Calculated properties

Crystal & Symmetry & Case & Theory & Remark & Mean atomic volume [Å3/atom] & lab value \\
\hline
O3-NiO$_2$ & - & -1.2% biaxial strain in the (0001) plane & DFT (LDA) & - & 9.9 & - \\
SrHfZn$_2$ & P4/mmm, #123 & -1% uniaxial strain along [001] & SevenNet-0 (machine-learned potential) & - & 23.1 & - \\
double perovskite Ba$_2$ZnMoO$_6$ & - & at 16 GPa & PET-MAD-S 1.6+D3(BJ) (machine-learned potential) & - & 12.0 & - \\
HgPb & P$\bar{6}$m2, #187 & - & PET-MAD-S 1.6 (machine-learned potential) & - & 28.2 & - \\
B2 RuGa & Pm-3m & - & SevenNet-l3i5 (machine-learned potential) & - & 14.0 & volume 13.64 Å³/atom (diffraction) \\
HfNbCN & R3m, #160 & -3% uniaxial strain along [1-100] & CHGNet 0.3.0 (machine-learned potential) & - & 11.6 & - \\
WC-type NbN & - & - & DFT-PBE & - & 10.9 & volume 10.44 Å³/atom (diffraction) \\
Ga$_2$AlP$_2$N & P3m1, #156 & - & PET-OMat-S (machine-learned potential) & - & 17.6 & - \\
SnSi$_7$ & P$\bar{4}$3m, #215 & - & TPSS & - & 21.9 & - \\
Hf$_3$SnO$_8$ & Amm2, #38 & +1.5% uniaxial strain along [001] & DFT-PBE & - & 11.6 & - \\
MgZn$_6$O$_7$ & Cm, #8 & +0.5% biaxial strain in the (001) plane & rigid-ion Morse (force field) & - & 11.8 & - \\
Hf$_2$ZrO$_6$ & I4/mmm, #139 & at 8 GPa & DFT-PBEsol & - & 10.4 & - \\
CO$_2$ & P6$_2$22, #180 & at 6 GPa & DFT-PBE & - & 8.0 & CO2 (Pa-3) at ambient pressure: volume 14.82 Å³/atom (150 K, diffraction) \\
MnCoNi & I4mm, #107 & - & DFT-PBEsol & not the ground state & 10.9 & - \\
Mn3NiCu2Al6 & P2/m & at 1.5 GPa & DFT-PBE & - & 12.8 & - \\
CuAu-ordered Ga$_2$PAs & P$\bar{4}$m2, #115 & -0.5% biaxial strain in the (001) plane & PET-OMAD-S (machine-learned potential) & - & 21.3 & - \\